Computed values

Within DFT (PBEsol), Mg2SiO4 [I-42d] (remark: without LO-TO splitting) is found to have a highest zone-center phonon frequency of 935 cm⁻¹. As measured, Mg2SiO4 (spinel, Fd-3m) has a highest zone-centre phonon of 837 cm⁻¹ (powder, micro-Raman). Rb3TaSe4 [I-43m] was studied in PET-OMat-S (machine-learned potential) (remark: without LO-TO splitting), where its highest zone-center phonon frequency equals 260 cm⁻¹. Ca2Mg2SiGe [Pmc2_1] was studied in HSE06 hybrid DFT, where its onset of strong absorption (10 per μm) equals 1.681 eV, its reflectance at 589 nm equals 51.33 %, its refractive index at 589 nm equals 5.254, its extinction coefficient at 589 nm equals 2.017, its refractive index at 193 nm equals 0.933 and its extinction coefficient at 193 nm equals 1.993. Within SevenNet-0 (machine-learned potential), BaAl2ZrO6 [P4/mmm] is found to have an elastic constant C44 of 97.92 GPa, a Poisson's ratio (Hill average) of 0.295, a longitudinal speed of sound in a polycrystal of 7.519 km/s, a transverse speed of sound in a polycrystal of 4.056 km/s and an elastic Debye temperature of 608.2 K. Within AM05, MnAl2TiO6 [R3] (-1% biaxial strain in the (0001) plane) (remark: not the ground state) is found to have a largest spin moment on one atom of 4.418 μB. Al8SiCN4S2 [Amm2] (-4.5% uniaxial strain along [100], other dimensions held) was studied in BLYP, where its density of states within about 0.4 eV of the Fermi level equals 0.113 states/eV per atom. Within HSE06 hybrid DFT, NiAs-type MgTe [P6_3/mmc] (+1% uniaxial strain along [11-20]) is found to have a calculated smallest direct gap of 2.671 eV, a hole mass (harmonic mean over directions) of 0.306 m_e, an energy relative to the unstrained cell of 0.530 meV/atom and a uniaxial stress, positive in tension of 0.615 GPa. As measured, unstrained MgTe (F-43m) has a band gap of 3.6 eV. Within DFT (PBEsol), RhNi5Cu4 [P4/mmm] is found to have a density of 9.733 g/cm³, a mean distance to the nearest neighbour of 2.482 Å, a lattice constant a of 2.527 Å, a lattice constant c of 17.38 Å and a mean distance from the Rh site to its 12 nearest neighbours of 2.541 Å. Within BEEF-vdW, TaCo4Cu [F-43m] (+4.5% biaxial strain in the (001) plane, other dimensions held) is found to have a density of states within about 0.2 eV of the Fermi level of 1.363 states/eV per atom, a spin polarisation near the Fermi level of -57.35 % and a largest spin moment on one atom of 1.153 μB. Within DFT (PBEsol), Fe2Co2Pd3 [R3m] (+0.8% biaxial strain in the (0001) plane) is found to have a lattice constant a of 2.690 Å, a lattice constant c of 43.09 Å, a density of 10.13 g/cm³, a mean distance to the nearest neighbour of 2.476 Å, a shortest distance from Pd to its first shell of neighbours of 2.592 Å and a longest distance from Pd to its first shell of neighbours of 2.801 Å. K6H2ClF3 [Cm] was studied in DD-r2SCANH+SOC, where its calculated band gap equals 6.91 eV. Within vdW-DF-cx, BaCaNH [P6_3mc] (+2.4% uniaxial strain along [0001]) (remark: doubtful) is found to have a hole mass (harmonic mean over directions) of 1.728 m_e. TiV2MoO6 [R3] was studied in DFT (PBEsol), where its formation energy equals -2.39 eV per atom. Mo3Pt4Co [Cmm2] was studied in HSE06 hybrid DFT, where its lowest optical phonon at the zone centre (negative if imaginary) equals 82.16 cm⁻¹. Within r2SCAN meta-GGA, TiCo2PtAl2 [Amm2] is found to have a density of 8.738 g/cm³, a mean distance to the nearest neighbour of 2.527 Å, a lattice constant a of 3.010 Å, a lattice constant b of 4.179 Å, a lattice constant c of 12.53 Å and a mean distance from the Pt site to its 8 nearest neighbours of 2.614 Å. Within HSE06+D3(BJ), Hf4ZrS8Te2 [C2/m] (at 0.5 GPa) is found to have a calculated band gap of 0.36 eV.